Simulation summary

According to r2SCAN+D3(BJ), hexagonal AsTe in P6_3/mmc, no. 194 (starting prototype: NiAs) has an E_f of 0.24 eV/atom. According to LAK, Li3CuF6 in R-3 (remark: doubtful: it includes the strain energy of another functional's geometry) has an E_f of -2.72 eV/atom. According to optB88-vdW, trigonal TiSn2S6 in P-3m1, no. 164 has an E_f of -0.80 eV/atom. According to PBE+U, trigonal Li3AgMn2F12 in P-3, no. 147 has an E_f of -2.67 eV/atom. At the WC level, cubic LiAl2 in Fm-3m, no. 225 shows an E_f of 0.24 eV/atom. At the PET-OMAD-S (machine-learned potential) level, orthorhombic ZrTiN in Pmn2_1, no. 31 shows an E_f of -1.42 eV/atom. At the MACE-MPA-0+D3(BJ) (machine-learned potential) level, trigonal SrMg2As2 in P-3m1, no. 164 shows an E_f of -0.98 eV/atom. At the DFT-LDA level, rhombohedral B4Ge in R-3m, no. 166 shows an E_f of 0.31 eV/atom. According to MS2, trigonal Co2NiGe6 in P-3m1, no. 164 (remark: doubtful: it includes the strain energy of another functional's geometry) has an E_f of -0.21 eV/atom. According to DFT (PBE), hexagonal CrNbVN3 in P-62c, no. 190 has an E_f of -0.89 eV/atom. In the lab, HfTiO4 (orthorhombic alpha-PbO2 type, disordered, Pbcn) shows a formation enthalpy of -2034 kJ/mol (powder, 298 K, oxide-melt solution calorimetry with tabulated oxide enthalpies). According to SevenNet-l3i5 (machine-learned potential), monoclinic HfTiO4 in P2_1/m, no. 11 has an E_f of -3.23 eV/atom. According to DFT (PBEsol), orthorhombic HfTiC2 in Pmmn, no. 59 has an E_f of -0.93 eV/atom. At the DFT (PBE) level, orthorhombic FeCoB in Ima2, no. 46 (remark: doubtful: it includes the strain energy of another functional's geometry) shows an E_f of -0.27 eV/atom. At the MACE-MPA-0 (machine-learned potential) level, SnGeO4 in Cmmm shows an E_f of -1.76 eV/atom. At the PBE+D3(BJ) level, monoclinic Nb4SSe7 in Pm, no. 6 shows an E_f of -0.89 eV/atom. At the DFT-LDA level, cubic HfZr3S8 in P-43m, no. 215 (remark: doubtful: it includes the strain energy of another functional's geometry) shows an E_f of -1.50 eV/atom. At the DFT (PBEsol) level, trigonal NbSiC2 in P3m1, no. 156 (P3m1 ordering, 38% unlike pairs) shows an E_f of 0.10 eV/atom. According to PET-OMAD-S (machine-learned potential), trigonal HfNb2N3 in P-3m1, no. 164 has an E_f of -1.43 eV/atom. At the r2SCAN meta-GGA level, Li2PdAl in F-43m shows an E_f of -0.52 eV/atom. In the lab, NbN (ε, hexagonal, P63/mmc) shows a formation enthalpy of -234 kJ/mol. At the MACE-MPA-0 (machine-learned potential) level, WC-type NbN shows an E_f of -1.09 eV/atom. As measured, Ta2O5 (β, orthorhombic) has a formation enthalpy of -2045.3 kJ/mol. At the DFT (PBEsol) level, tetragonal Ta2O5 in I4/mmm, no. 139 shows an E_f of -2.73 eV/atom. At the DFT (PBEsol) level, rhombohedral ZrNbCSi in R3m, no. 160 shows an E_f of -0.63 eV/atom. At the r2SCAN meta-GGA level, orthorhombic Pb2ZrSnO6 in Pmm2, no. 25 shows an E_f of -2.19 eV/atom. At the r2SCAN+D3(BJ) level, YTlO3 in R32 shows an E_f of -2.31 eV/atom. At the DFT (PBEsol) level, BaZrPb2O7 in Imma shows an E_f of -1.92 eV/atom. At the PET-MAD-S 1.6 (machine-learned potential) level, tetragonal LuIn2Ga in P4/mmm, no. 123 shows an E_f of -0.43 eV/atom. At the MACE-MPA-0 (machine-learned potential) level, orthorhombic Li2AgBi in Cmcm, no. 63 shows an E_f of -0.32 eV/atom. When MoCo3 (P63/mmc) is measured, the formation enthalpy is -21.2 kJ/mol (298 K, solid-electrolyte emf data). At the r2SCAN meta-GGA level, hexagonal MoCo3 in P-6m2, no. 187 shows an E_f of 0.24 eV/atom. At the MACE-MPA-0 (machine-learned potential) level, trigonal TiSiC2 in P3m1, no. 156 (P3m1 ordering, 38% unlike pairs) shows an E_f of -0.11 eV/atom. At the PBE+U level, monoclinic CdCr4O7 in C2/c, no. 15 shows an E_f of -1.87 eV/atom. According to DFT (PBE), antiperovskite Lu3InN in Pm-3m, no. 221 has an E_f of -1.02 eV/atom. According to DFT (PBE), monoclinic AgCu4Al5 in C2/m, no. 12 has an E_f of -0.17 eV/atom.